Simulation summary

Within PBE, the (110) face of tetragonal ordered Zr0.5Ti0.5C (P4/mmm) (d_slab = 9.1 Å) is found to have an E_surf of 1.48 J/m2. A neutral hydrogen interstitial in trigonal ZnCdMgS3 (P3m1) (calculated in a cell of 24 atoms) was studied in PBEsol (remark: doubtful: the moment doesn't fit the electron count, so bands are partly filled on this k-mesh), where its total spin magnetic moment of the cell equals 0.666 μ_B and its max. atomic spin moment ms equals 0.140 μ_B. The (100) face of monoclinic NbYO4 (P21) (d_slab = 10.2 Å) was studied in PBEsol, where its calculated E_gap equals 2.76 eV. Experiment gives bulk NbYO4 (C2/c) a band gap of 4.1 eV. A sheet of r-BN (R3m) (1 layer) was studied in non-SCC DFTB+LJ (tight binding), where its harmonic mean of the directional hole effective masses equals 0.653 m₀. Within PBEsol, the (100) face of tetragonal NiCoZrSi2 (I-4m2) (d_slab = 5.6 Å) is found to have an E_surf of 2.64 J/m2. Within PBE, monoclinic Al5GaAs5P (Pm) is found to have a harmonic mean of the directional hole effective masses of 0.352 m₀ and a mixing enthalpy with respect to Pmm2 GaAl5As6 and Pmm2 GaAl5P6 of 1.804 meV per atom. Within PET-OMat-S (machine-learned potential), the (0001) surface of Y2O3 (R-3c) (7.5 Å film) is found to have an E_surf of 1.30 J/m2. Experimentally, Y2O3 (cubic, Ia-3) has a mean surface energy of 1.66 J/m² (surface enthalpy). trigonal Li2F (P-3m1) was studied in PBEsol, where its E_form equals -1.96 eV atom⁻¹. Aluminum on the silicon site in monoclinic LuLaSi2O7 (C2) (with 25% aluminum) was studied in LDA, where its total spin magnetic moment of the cell equals 0.905 μ_B and its max. atomic spin moment ms equals 0.135 μ_B. Within PBEsol, a neutral carbon interstitial in α-Zr (36-atom simulation cell, with respect to the elemental phases) is found to have a ΔEf of -1.74 eV. Within PBEsol, the (010) face of orthorhombic Pb7La3 (Cmmm) (d_slab = 13.0 Å) is found to have a mean distance to the closest neighbouring atom of 3.335 Å, an extent of the slab's atomic coordinates along the surface normal of 10.12 Å and a shortest interatomic contact of 3.298 Å. A sheet of SnSe was studied in PBEsol, where its electron affinity χ equals 3.49 eV. The (11-20) face of trigonal NdLaO3 (P3m1) (d_slab = 3.8 Å) was studied in LDA, where its total magnetic moment per atom equals 0.60 μ_B/atom. A sheet of hexagonal InTe (P63/mmc) (thickness 1 layer) was studied in HSE06, where its electron affinity χ equals 3.58 eV. Within PBEsol, the (110) surface of NaNO2 (Imm2) (5.9 Å film) is found to have an E_surf of 0.11 J/m2. A neutral indium vacancy (next to 1 As and 3 Sb) in monoclinic ordered In0.6Ga0.4As0.6Sb0.4 (Cm) (calculated in a cell of 30 atoms) was studied in r2SCAN, where its max. atomic spin moment ms equals 0.124 μ_B. Sulfur on the arsenic site (site 2 of 2) in rhombohedral ordered GaP0.5As0.5 (R3m) (1 in every 8 substituted) was studied in SevenNet-0 (machine-learned potential), where its substitutional energy equals -0.43 eV. Within PBEsol, Janus PtSSe (remark: doubtful) is found to have a mean density of states in a window of roughly ±0.2 eV centred on EF of 0.159 states/eV per atom. Within AM05, the (10-10) face of L11 CuPt (R-3m) (d_slab = 6.3 Å) is found to have a mean density of states in a window of roughly ±0.2 eV centred on EF of 0.848 states/eV per atom. cubic perovskite ZrBaO3 was studied in PBE0@PBE, where its calculated E_gap equals 5.69 eV. When it is measured, the band gap is 4.97 eV (powder, 295 K, diffuse reflectance). Within r2SCAN+D4, a sheet of Bi4O4Cl3Br (Amm2) (2 layers) is found to have a calculated E_gap of 2.92 eV. The (110) face of tetragonal TiCrN2 (P4/mmm) (d_slab = 4.2 Å) was studied in PBEsol, where its mean distance to the closest neighbouring atom equals 1.972 Å, its extent of the slab's atomic coordinates along the surface normal equals 2.286 Å and its shortest interatomic contact equals 1.954 Å. Selenium on the nitrogen site (site 2 of 4) in trigonal ordered Ga2.5Al0.5N2As (P3m1) (1 in every 12 substituted) was studied in r2SCAN, where its substitutional energy equals 0.45 eV. Selenium on the chlorine site in antiperovskite Na3OCl (1 in every 8 substituted) was studied in PBE+D3, where its total spin magnetic moment of the cell equals 1 μ_B and its max. atomic spin moment ms equals 0.226 μ_B.